Calculated properties

Hf5Ga3 (P63/mcm), +1.2% biaxial strain in the (0001) plane
functional: r2SCAN
strain normal to the (0001) plane: -0.697 %

ZrMo3N4 (P-3m1)
functional: PBEsol
density of states within about 0.2 eV of the Fermi level: 0.381 states/eV per atom
shear modulus (Hill average): 219.4 GPa
Young's modulus (Hill average): 541.5 GPa
elastic constant C11: 550.5 GPa
elastic constant C12: 195.2 GPa
elastic constant C13: 210.0 GPa

Nb3VC2N2 (Cm), +1% uniaxial strain along [001]
functional: PBEsol
lattice constant a: 7.493 Å
lattice constant b: 2.938 Å
lattice constant c: 7.658 Å
density: 7.554 g/cm³
mean distance to the nearest neighbour: 2.150 Å
shortest distance from C to its first shell of neighbours: 2.146 Å

AuAgZn2 (Fm-3m), +1.6% biaxial strain in the (001) plane
functional: PBE
lowest optical phonon at the zone centre (negative if imaginary): 101.5 cm⁻¹

Li8PbO6 (R-3)
functional: PBEsol
formation energy: -1.8 eV per atom

GeTiO4 (Cmmm)
functional: PBE
remark: without LO-TO splitting
highest zone-center phonon: 773 cm⁻¹

NbPBr (P-6m2)
functional: vdW-DF-C09
density of states within about 0.2 eV of the Fermi level: 0.458 states/eV per atom

cubic BaZrO3, started as R3m
functional: PBEsol
volume: 15 Å³ per atom
experiment: volume = 14.73 Å³/atom (diffraction)

ZrTiSe4, 2D form
functional: PBE
lowest optical phonon at the zone centre (negative if imaginary): -93.56 cm⁻¹

Hf2PtS5Se, 2D form, +2% uniaxial strain in its plane, at right angles to a shortest lattice vector
functional: r2SCAN
remark: doubtful
electron affinity: 4.9 eV

CuNi3Sn2Bi (Cm), +2% uniaxial strain along [001]
functional: PET-OMat-S (machine-learned potential)
energy relative to the unstrained cell: 1.191 meV/atom
uniaxial stress, positive in tension: 1.012 GPa

Y2Ga2AlInN6 (P1), -0.8% biaxial strain in the (001) plane
functional: PBE
lattice constant a: 6.001 Å
lattice constant b: 7.986 Å
lattice constant c: 8.091 Å
density: 5.394 g/cm³
mean distance to the nearest neighbour: 2.005 Å
shortest distance from Ga to its first shell of neighbours: 1.933 Å

Co4InBi (P-6m2), at 3 GPa
functional: vdW-DF-cx
density of states within about 0.2 eV of the Fermi level: 1.617 states/eV per atom
spin polarisation near the Fermi level: -55.15 %
largest spin moment on one atom: 1.077 μB

CeYAl4 (F-43m)
functional: LDA
remark: doubtful
density of states within about 0.2 eV of the Fermi level: 1.423 states/eV per atom

ScGa3Al2N6 (Cm)
functional: PBE
electron effective mass: 0.24 electron masses

beta-WSi2, -4.5% biaxial strain in the (0001) plane
functional: MACE-MPA-0+D3(BJ) (machine-learned potential)
remark: without LO-TO splitting
highest zone-center phonon: 462 cm⁻¹
experiment: WSi2 (I4/mmm): highest zone-centre phonon = 450 cm⁻¹ (film, Raman scattering)

CuZnO2 (P3m1), +3.38% shear strain between [1-100] and [0001]
functional: SevenNet-0 (machine-learned potential)
energy relative to the unstrained cell: 0.937 meV/atom
shear stress: 0.747 GPa

Mg2CdZnO4 (P4/mmm), +3% biaxial strain in the (001) plane, other dimensions held
functional: LDA
remark: without LO-TO splitting
highest zone-center phonon: 577 cm⁻¹

L10 CoPt (P4/mmm)
functional: PBEsol
magnetic moment: 1.1 μB per atom
experiment: net moment = 1.2 μB/atom

Li2TiWO6 (R3), -0.75% uniaxial strain along [0001]
functional: PET-OMAD-S (machine-learned potential)
energy relative to the unstrained cell: 0.346 meV/atom
uniaxial stress, positive in tension: -1.505 GPa

Ga2Al2PSb3 (Pm), +1.5% biaxial strain in the (001) plane
functional: PBEsol
lattice constant a: 7.035 Å
lattice constant b: 4.274 Å
lattice constant c: 7.226 Å
density: 4.506 g/cm³
mean distance to the nearest neighbour: 2.533 Å
shortest distance from Ga to its first shell of neighbours: 2.400 Å

MnFeCo (P3m1), +1.6% uniaxial strain along [11-20]
functional: PBEsol
remark: doubtful
density of states within about 0.2 eV of the Fermi level: 1.373 states/eV per atom
mean Fermi velocity: 2.896 10⁵ m/s
spin polarisation near the Fermi level: -4.43 %
largest spin moment on one atom: 0.787 μB
energy relative to the unstrained cell: 3.455 meV/atom
uniaxial stress, positive in tension: 6.622 GPa

CdPbO2 (P4mm)
functional: rev-vdW-DF2
remark: doubtful
lattice constant c: 3.926 Å

PtCoB2 (P21/m), on the lattice of FeCoB2
functional: PBE
calculated band gap: 0.0 eV